Simulation summary

HSE06@PBE run on Al₂SiO₅ (001) (Cmcm, orthorhombic), 9.1 Å slab finished: computed smallest valence-to-conduction band gap at the same k-point = 7.258 eV; vs measured: bulk Al2SiO5 (Pnma): band gap = 9.1 eV (single crystal, XPS valence edge plus core-level electron energy loss onset)
SevenNet-l3i5+D3(BJ) (machine-learned potential) run on Hg₄Mg₃Zn₃S₄Te₆ (Pm, monoclinic) finished: frequency of the highest optical mode at Γ in the computed cell = 303.9 cm-1, mixing energy relative to Hg₂Zn₃S₂Te₃ and Hg₂Mg₃S₂Te₃ in the Cm structure = 4.246 meV/atom
r2SCAN meta-GGA run on Th₂N₂BrCl (P2₁/m, monoclinic) finished: a-axis lattice constant = 7.364 Å, b-axis lattice constant = 4.092 Å, unit cell dimension c = 8.193 Å
MACE-MPA-0 (machine-learned potential) run on B2 CoFe (Pm-3m), (110) surface, 15.8 Å film finished: surface energy γ = 2.4 J/m^2
DFT (PBEsol) run on rhombohedral cesium germanium chloride (11-20), 11.6 Å slab finished: ionisation energy = 5.7 eV
DFT-LDA run on Ru (ruthenium), film, in (0001) orientation,, ~13 Å thick, outermost Ru replaced by Fe finished: magnetization M = 0.8 μB/atom
DFT (PBE) run on Li₆LaYBi₄ (P2/m, monoclinic), germanium-on-bismuth substitution (Ge_Bi) (next to 2 La, 7 Li and 1 Y), substituted fraction x = 1/8 finished: a-axis lattice constant = 7.367 Å, b-axis lattice constant = 4.664 Å, unit cell dimension c = 8.065 Å, average distance from the impurity site to the 10 nearest atoms = 3.004 Å, change in cell volume per atom = -2.581 %
mBJ run on γ-SnF2 (P41212), In substituting for Sn, 25% In finished: total spin moment m_s of the cell = 1 μ_B, highest spin moment of any atom = 0.567 μ_B
DFT (PBE) run on CuPt-ordered In₀.₅Ga₀.₅Sb (11-20), 6.8 Å slab finished: average nearest-neighbour interatomic distance = 2.731 Å, film thickness (nucleus to nucleus) = 5.231 Å, minimum interatomic distance = 2.670 Å
DFT (PBE) run on Rh₂CdPbGe₂ (Cm, monoclinic) finished: mass per unit volume = 9.923 g/cm³, average nearest-neighbour interatomic distance = 2.680 Å, a-axis lattice constant = 8.889 Å, b-axis lattice constant = 5.680 Å, unit cell dimension c = 6.203 Å, conventional-cell β = 134.2 °
DFT-LDA run on ZnCdRh₄O₈ (F-43m, cubic) finished: polycrystalline shear wave velocity = 2.490 km s⁻¹, Debye temperature derived from elastic moduli = 374.8 K
DFT (PBEsol) run on SrGa₂ (strontium digallide) (P6/mmm, hexagonal), tantalum-on-strontium substitution (Ta_Sr), substituted fraction x = 1/8 finished: near-Fermi-level density of states (DOS, window half-width ≈ 0.4 eV) = 0.436 states/eV per atom
r2SCAN meta-GGA run on BiTaN₂S (P-6m2, hexagonal), neutral bismuth vacancy (V_Bi), cell size N_atoms = 30 finished: average outward movement of the atoms coordinating the defect site = 0.362 Å, largest atomic shift in the host crystal = 0.391 Å
DFT (PBEsol) run on baddeleyite (zirconia), neutral zirconium vacancy (V_Zr), cell size N_atoms = 24 finished: average outward movement of the atoms coordinating the defect site = 0.218 Å, largest atomic shift in the host crystal = 0.755 Å
DFT-LDA run on CdSe (cadmium selenide), film, in (110) orientation,, ~8 Å thick finished: work function Φ = 5.2 eV
DFT (PBE) run on CoNiCu (010) (Imm2, orthorhombic), 5.3 Å slab finished: magnetization M = 0.8 μB/atom
SCAN run on Cu3In2AlO6 (C2/m), (100) surface, 14.1 Å film finished: electron affinity = 5.5 eV
DFT (PBE) run on Au₃Cd₂ (001) (C2/m, monoclinic), 4.7 Å slab (remark: doubtful: it includes the strain energy of another functional's geometry) finished: surface energy γ = 0.6 J/m^2
DFT (PBEsol) run on CoNi2Si6 (P-3m1), (10-10) surface, 6.5 Å film finished: surface energy γ = 1.9 J/m^2
DFT (PBEsol) run on hexagonal vanadium disilicide (remark: doubtful: it includes the strain energy of another functional's geometry) finished: formation enthalpy = -0.6 eV atom⁻¹; vs measured: formation enthalpy = -125.52 kJ/mol, or -0.43364 eV/atom (298 K)
DFT (PBEsol) run on YMnSi (100) (P4/nmm, tetragonal), 3.9 Å slab finished: work function Φ = 3.3 eV
DFT (PBE) run on L12 TaCo3 (Pm-3m), (111) surface, 4.1 Å film (remark: doubtful: it includes the strain energy of another functional's geometry) finished: surface energy γ = 2.9 J/m^2
DFT (PBE) run on In₂ScN₃ (Cmc2₁, orthorhombic) finished: formation enthalpy = -0.5 eV atom⁻¹
DFT (PBE) run on delta1-molybdenum mononitride finished: near-Fermi-level density of states (DOS, window half-width ≈ 0.4 eV) = 0.566 states/eV per atom